DFT results

compound	symmetry	system	functional	result	observed
TlGaSeTe	P4/mbm	-	DFT-PBE	calculated band gap 0.62 eV	-
Cs2SnBrI5	I4mm	+1.2% biaxial strain in the (001) plane	DFT-PBE	calculated band gap 0.20 eV	Cs2SnBrI5 (alloy, Fm-3m): band gap 1.38 eV (film, optical absorption edge)
cubic cesium lead bromide	-	-	LAK	calculated band gap 2.43 eV	-
NiAg3	Pm-3m	-	DFT-PBE	lowest optical phonon at the zone centre (negative if imaginary) 107.8 cm⁻¹	-
BaCaNb2O6	P4/mmm	-	DFT-PBEsol	formation energy -2.90 eV per atom	-
ReMoO6	P4/nmm	-	revPBE	density of states within about 0.4 eV of the Fermi level 0.175 states/eV per atom	-
HfCo6Ge6	P6/mmm	+2.4% (0001) biaxial strain	DFT (LDA)	density of states within about 0.4 eV of the Fermi level 0.733 states/eV per atom	-
TeMoO6	P4/mmm	-	PET-OMAD-S (machine-learned potential)	volume 14.3 Å³ per atom	-
Cr2MoO9	Cmmm	-	DFT-PBE	net magnetic moment 0.03 μB per atom	-
HfTaMoC3	C2/c	-	DFT-PBE	calculated band gap 0.00 eV	-
Bi3SbO7	P-1	-	SevenNet-0+D3(BJ) (machine-learned potential)	formation energy -1.46 eV per atom	-
Pt2NiCuAl4	Amm2	-	DFT-PBE	volume 13.8 Å³ per atom	-